## orthorhombic Hf2ZrPt3Al3 (space group Amm2)
HISS+SOC results
calculated band gap: 0.00 eV

## rhombohedral Y2MnSnO6 (space group R3), neutral H in an interstitial position (H_i), 40-atom cell
rev-vdW-DF2+U results
total spin magnetic moment of the cell: 19 μB
maximum local spin moment: 4.626 μB

## monoclinic Li2PtO3(010) surface (space group C2/m), 4.5 Å film
HSE06 results
remark: doubtful: the run may have ended in a false, metastable or unconverged electronic or spin state
calculated band gap: 0.00 eV
expt.: bulk Li2PtO3 (C2/m): band gap 2.3 eV (UV-visible reflectance)

## tetragonal Ca2IrPt3Si4 (space group P-4m2), neutral N in an interstitial position (N_i), 30-atom cell, from the pure elements
r2SCAN+SOC results
remark: doubtful: it includes the strain energy of another functional's geometry
formation energy: 1.00 eV